formula, space group, system, measured, functional, remark, result
tetragonal ruthenium palladium silicide Ru4PdSi5, "P4/mmm, no. 123", -, -, DFT-PBEsol, -, atomic volume 12.6 Å³/atom
Mg3HgO4, P3m1, -, -, WC, -, atomic volume 13.3 Å³/atom
tetragonal AuSn intermetallic, "I4/mmm, no. 139", -, -, r2SCAN+D3(BJ), -, DOS within ~0.4 eV of EF 0.438 states/eV per atom
monoclinic calcium hafnium vanadium nitride Ca2HfVN4, "P2/m, no. 10", using the Ca2HfTaN4 cell parameters, -, BEEF-vdW, "doubtful: the cells may be in different spin or electronic states, so their differences needn't come from the stated change", DOS within ~0.2 eV of EF 0.391 states/eV per atom
trigonal ordered LiBa0.5Sr0.5Sb, "P-3m1, no. 164", -, -, HSEsol+SOC, -, theoretical minimum vertical band gap 1.258 eV; hole effective mass (harmonic mean over directions) 0.181 m₀
cubic TiMn2Ga intermetallic, "Fm-3m, no. 225", "+2.4% (001) biaxial strain, out-of-plane dimension fixed", -, r2SCAN+rVV10, doubtful, theoretical E_gap 0.00 eV
orthorhombic ZrSi2C3, "Imm2, no. 44", -, -, DFT-PBEsol, -, enthalpy of formation -0.05 eV atom⁻¹
trigonal Co2Ga3 intermetallic, "P-3m1, no. 164", -, -, HISS, -, lowest zone-center optical phonon frequency (negative if imaginary) 151.1 1/cm
orthorhombic Au2Al intermetallic, "Cmc21, no. 36", -, -, DFT-PBEsol, -, lowest zone-center optical phonon frequency (negative if imaginary) 39.50 1/cm
AgAl, P4/nmm, -, AgAl (R-3m): volume = 17.18 Å³/atom (diffraction), DFT-PBEsol, -, atomic volume 16.3 Å³/atom
rhombohedral tungsten gallium carbide W2GaC, "R3m, no. 160", -, -, HISS, -, theoretical E_gap 0.00 eV
W2Al2S7O, Imm2, -, -, PET-OMAD-S (machine-learned potential), -, highest Gamma-point phonon wavenumber of the calculated cell 520.3 1/cm
W3Ge4Si2, C222, -, -, DFT-r2SCAN, -, atomic volume 14.5 Å³/atom
BaTiAs2O8, P-3, -, -, DFT-PBEsol, -, lowest zone-center optical phonon frequency (negative if imaginary) 64.72 1/cm; mean high-frequency relative permittivity 4.047; zero-frequency electronic refractive index (directional average) 2.012; linear birefringence (e-ray index minus o-ray index) -0.076
hexagonal Zr4GeC2P, "P-6m2, no. 187", -, -, LAK, -, DOS within ~0.2 eV of EF 0.306 states/eV per atom
Ir2SnPb3, Pn-3m, +1.5% shear strain between [001] and [110], -, r2SCAN+SOC, -, E(ε) − E(0) 0.382 meV per atom; shear stress 0.348 GPa
monoclinic Li5AlO4 (pentalithium aluminate), "P2/m, no. 10", -, -, DFT-PBEsol, -, lowest zone-center optical phonon frequency (negative if imaginary) 235.1 1/cm; mean high-frequency relative permittivity 3.152; orientation-averaged phonon thermal conductivity at 300 K 5.605 W/(m K); isotropic average of the lattice thermal conductivity tensor at 300 K in the absence of isotopic disorder 5.650 W/(m K); zero-frequency electronic refractive index (directional average) 1.776
1T-tantalum disulfide, -, under biaxial strain of -1.2% in the (0001) plane, unstrained TaS2 (Fmm2): volume = 35.06 Å³/atom (diffraction), DFT (LDA), -, atomic volume 17.4 Å³/atom
trigonal Ba3Se2Te, "P-3m1, no. 164", -, -, DFT (LDA), -, electron effective mass 0.35 m₀
rhombohedral cesium sodium sulfide CsNaS, "R-3m, no. 166", -, CsNaS (P4/nmm): volume = 30.43 Å³/atom (diffraction), DFT-HSE06, -, atomic volume 35.4 Å³/atom
SnSb2O6, C2/c, -, -, DFT-r2SCAN, -, mean Sb–neighbor distance (6 nearest neighbors) 2.007 Å
cubic TiAuAl intermetallic, "F-43m, no. 216", -, -, MACE-MPA-0 (machine-learned potential), without LO-TO splitting, highest optical phonon frequency at Γ 233 1/cm
tetragonal strontium copper fluoride SrCuF4, "I4/mcm, no. 140", -, -, r2SCAN+D3(BJ), -, magnetic moment per atom 0.17 μ_B/atom
tetragonal LaCuAu2 intermetallic, "I4/mmm, no. 139", -, -, vdW-DF-C09, -, lowest zone-center optical phonon frequency (negative if imaginary) 72.00 1/cm